First-principles data

Task: estimate the LAK result for MoPtAgAl (F-43m).
Answer: volume per atom 16.5 Å^3/atom

Task: estimate the MEAM (force field) result for Mo3Pt5 (Pbam).
Answer: volume per atom 14.8 Å^3/atom

Q: What does PBEsol give for orthorhombic TiWPt2Al4 (Pmm2) (-1% isotropic strain within the (001) plane)?
A: The volume per atom is 14.9 Å^3/atom.

Q: What does r²SCAN+SOC give for HfPd2In (P4/mmm) (+0.8% biaxial strain in the (001) plane)?
A: The volume per atom is 18.2 Å^3/atom.

Q: What does GAM give for Tl5AgO2Te (P4/mmm)?
A: The volume per atom is 33.4 Å^3/atom.

Task: estimate the HSE06 result for monoclinic Cd3Be2STe4 (Cm).
Answer: volume per atom 27.5 Å^3/atom

Task: estimate the MACE-MPA-0 (machine-learned potential) result for rhombohedral CsRbSn2O3 (R-3m).
Answer: volume per atom 27.9 Å^3/atom

Task: estimate the PET-OMat-S (machine-learned potential) result for monoclinic Pt3Ni4 (C2/m).
Answer: volume per atom 13.0 Å^3/atom

Task: estimate the LDA result for V2Ru (I4/mmm).
Answer: volume per atom 12.7 Å^3/atom

Q: What does PBEsol give for tetragonal CaMgTl2Al (I-4m2)?
A: The volume per atom is 25.1 Å^3/atom.

Q: What does MACE-MPA-0 (machine-learned potential) give for orthorhombic TiAu4 (Pnma) (+1.5% isotropic strain within the (001) plane)?
A: The volume per atom is 17.7 Å^3/atom.

Experimentally, BiPO4 (P21/m) has a volume of 13.44 Å³/atom (diffraction).
Q: What does MACE-MPA-0 (machine-learned potential) give for BiPO4 (I41/amd)?
A: The volume per atom is 13.4 Å^3/atom.

Q: What does PET-OMat-S (machine-learned potential) give for tetragonal Mn3Co4Pt (P-4m2)?
A: The volume per atom is 11.8 Å^3/atom.

Task: estimate the vdW-DF2 result for trigonal LaCuCdAs2 (P3m1).
Answer: volume per atom 26.5 Å^3/atom

Q: What does PBEsol give for orthorhombic V2Ga3Si (Fdd2)?
A: The volume per atom is 15.8 Å^3/atom.

Q: What does r2SCAN give for monoclinic ordered In0.6Al0.4Sb0.6As0.4 (Cm) (at 1 GPa)?
A: The volume per atom is 29.3 Å^3/atom.

Q: What does MACE-MPA-0 (machine-learned potential) give for tetragonal Ti2Fe2Ir2SnAl (P-4m2) (uniaxial [110] strain of -3%)?
A: The volume per atom is 14.2 Å^3/atom.

Task: estimate the MACE-MPA-0 (machine-learned potential) result for BaGa2GeO6 (R3) (R3 order with 67% unlike pairs).
Answer: volume per atom 14.6 Å^3/atom

Q: What does mBEEF give for hexagonal Hf3Nb3Ge2Si (P-62m)?
A: The volume per atom is 17.6 Å^3/atom.

Q: What does PET-OMat-S (machine-learned potential) give for Mn6GaGe (P4/mmm)?
A: The volume per atom is 12.2 Å^3/atom.

Task: estimate the PBEsol result for monoclinic Ag2CdGeSSe3 (Cm).
Answer: volume per atom 24.8 Å^3/atom

Q: What does HSE06 give for tetragonal CsNa2SbSe4 (I-42m)?
A: The volume per atom is 34.4 Å^3/atom.

Q: What does rSCAN give for cubic InGe (F-43m)?
A: The volume per atom is 28.9 Å^3/atom.

Q: What does PET-OMat-S (machine-learned potential) give for tetragonal V6MoFe (P4/mmm)?
A: The volume per atom is 13.2 Å^3/atom.

Task: estimate the CHGNet 0.3.0 (machine-learned potential) result for MnP-type MoAs (Pnma) (-1% biaxial strain in the (001) plane).
Answer: volume per atom 16.5 Å^3/atom

Task: estimate the PBEsol result for monoclinic TaNi7 (C2/m) (nonmagnetic calculation).
Answer: volume per atom 11.1 Å^3/atom

Q: What does PBEsol give for NiCu4S5 (I-4)?
A: The volume per atom is 16.7 Å^3/atom.

Task: estimate the PET-OMAD-S (machine-learned potential) result for tetragonal CaSnSb2 (I-42d).
Answer: volume per atom 34.9 Å^3/atom

Measurements on unstrained Mo (Im-3m) find a volume of 15.57 Å³/atom (diffraction).
Q: What does spline MEAM (force field) give for Mo (-2.25% isotropic strain within the (111) plane)?
A: The volume per atom is 15.5 Å^3/atom.

Q: What does PBEsol give for Hf5Sb4 (P63/mcm)?
A: The volume per atom is 21.1 Å^3/atom.

Measurements on ZnO (P63mc) find a volume of 11.80 Å³/atom (diffraction).
Task: estimate the r2SCAN result for trigonal ZnO (P3m1).
Answer: volume per atom 11.9 Å^3/atom

Q: What does r2SCAN give for scheelite SrWO4 (I41/a) (-3.6% biaxial strain in the (110) plane)?
A: The volume per atom is 14.1 Å^3/atom.